First-principles data

compound  symmetry  case  experimental value  functional  remark  result
antiperovskite Li3SeH  -  -  -  DFT (r2SCAN)  -  atomic volume 12 A^3/atom
Rb5NaH6  #189  -  -  SevenNet-l3i5 (machine-learned potential)  -  G_VRH 4.35 GPa; isotropic Young's modulus in the Voigt–Reuss–Hill (VRH) scheme 12.12 GPa; max. Γ phonon freq. (computed cell) 834.7 1/cm; energy of mixing ΔE_mix (reference states: NaH and RbH, both in space group P63/mmc) 24.28 meV per atom; VRH Poisson's ratio 0.393
HfSi2C3  #44  -  -  PBE0-1/3  -  calculated lowest direct bandgap 2.441 eV
MoAg  #11  -  -  DFT (r2SCAN)  -  atomic volume 16 A^3/atom
YGaO3  #155  -  -  r2SCAN+D3(BJ)-ATM  -  atomic volume 12 A^3/atom
AgInCl4  #82  -  -  hybrid DFT (HSE06)  doubtful: it relaxed to a cell whose proportions differ from the given one's by over 8%  calculated bandgap energy 4.3 eV
Pb2SnS2Te  #164  under uniaxial strain of +2.4% in the [0001] direction, other dimensions fixed  -  WC  -  energy difference ΔE with respect to the unstrained lattice 3.509 meV per atom; applied uniaxial stress (σ > 0 for tension) 1.768 GPa
CaMg2NSb  #123  -  -  DFT-PBEsol  -  formation enthalpy -0.8 eV atom⁻¹
ordered Mg0.25Zn0.75O  #6  -  Mg0.25Zn0.75O (alloy, wurtzite, P63mc): band gap 3.8 eV (film, 300 K, optical absorption)  hybrid DFT (HSE06)  -  calculated bandgap energy 3.0 eV
VRu2Zn  #225  P = 10 GPa  -  DFT (r2SCAN)  -  cell parameter a 5.889 Å; crystal density 10.36 g/cm³; mean NN distance 2.550 Å; mean V-site bond distance (CN = 8) 2.550 Å
Sr3PCl3  #221  -  -  DFT (r2SCAN)  -  crystal density 3.035 g/cm³; mean NN distance 3.014 Å; cell parameter a 6.027 Å; mean Sr-site bond distance (CN = 6) 3.014 Å
Y3N2  #12  -  -  DFT (r2SCAN)  -  atomic volume 18 A^3/atom